We ran r²SCAN on TcRbN₂ in Cmce and found that its atomic volume is 19.4 Å^3/atom.
We ran r²SCAN on ZnMg₂S₃ in Cc and found that its atomic volume is 21.6 Å^3/atom.
We ran r2SCAN+rVV10 on H₃O₄N in R3c and found that its atomic volume is 8.7 Å^3/atom. Experiment gives H3O4N (Pna21) a volume of 9.20 Å³/atom (diffraction).
When Ta₇Cu₆LuO₂₂ in P2/c is calculated with r2SCAN+U, the atomic volume is 12.0 Å^3/atom.
When wurtzite MgS in P63mc is calculated with r2SCAN+rVV10, the atomic volume is 22.5 Å^3/atom. As measured, MgS (Fm-3m) has a volume of 17.61 Å³/atom (diffraction).
When cubic perovskite PbBaO₃ is calculated with r²SCAN, the atomic volume is 15.8 Å^3/atom. As measured, PbBaO3 (C2/m) has a volume of 15.47 Å³/atom (diffraction).
We ran r²SCAN on Bi₁₂SnGa₄Zn₆Cs₄ in I4̄3m and found that its atomic volume is 31.9 Å^3/atom.
When ZnBeP₄ in P4₁ is calculated with r2SCANh, the atomic volume is 18.0 Å^3/atom.
We ran r²SCAN on Pd₃K₄Cs₂C₆ in C222₁ and found that its atomic volume is 25.9 Å^3/atom.
When SiO(SeO3) in Pnma is calculated with r2SCAN+rVV10, the atomic volume is 14.7 Å^3/atom.
When In₂TlRbSe₄ in I422 is calculated with r2SCAN+rVV10, the atomic volume is 28.7 Å^3/atom.
We ran r2SCANh on Sm4Si2O7Te3 in I41/amd and found that its atomic volume is 17.5 Å^3/atom.
We ran r2SCAN+rVV10 on Tl₂SiTe₃ in P1̄ and found that its atomic volume is 35.5 Å^3/atom.
When Nb₄ScC₄N in I4/mmm is calculated with PBEsol, the atomic volume is 11.0 Å^3/atom.
When K3NaLuTaO6 in C2 is calculated with r2SCANh, the atomic volume is 14.4 Å^3/atom.
We ran r²SCAN on johachidolite (AlCaB₃O₇) and found that its atomic volume is 8.5 Å^3/atom. In the lab, it shows a volume of 8.51 Å³/atom (diffraction).
We ran r2SCAN+U on NbMn₃O₈ in P2 and found that its atomic volume is 10.1 Å^3/atom.
When InZn₁₀Ca in I4₁/amd is calculated with r²SCAN, the atomic volume is 16.3 Å^3/atom.
We ran HSE06 on TaTlO₃ in R3̄ and found that its atomic volume is 20.6 Å^3/atom.
We ran r2SCAN+rVV10 on CuTeSeBr in P21/c and found that its atomic volume is 26.6 Å^3/atom.
We ran r2SCAN+rVV10 on Ti₃Ca₂O₈ in Cmmm and found that its atomic volume is 11.2 Å^3/atom.
We ran r²SCAN on AlFe₃Ta₂Sb in R3m and found that its atomic volume is 14.6 Å^3/atom.
When ZnMg₂Li₃As₃ in P3m1 is calculated with r²SCAN, the atomic volume is 18.7 Å^3/atom.
We ran r²SCAN on Ta₂TmB₆ in P6/mmm and found that its atomic volume is 9.7 Å^3/atom.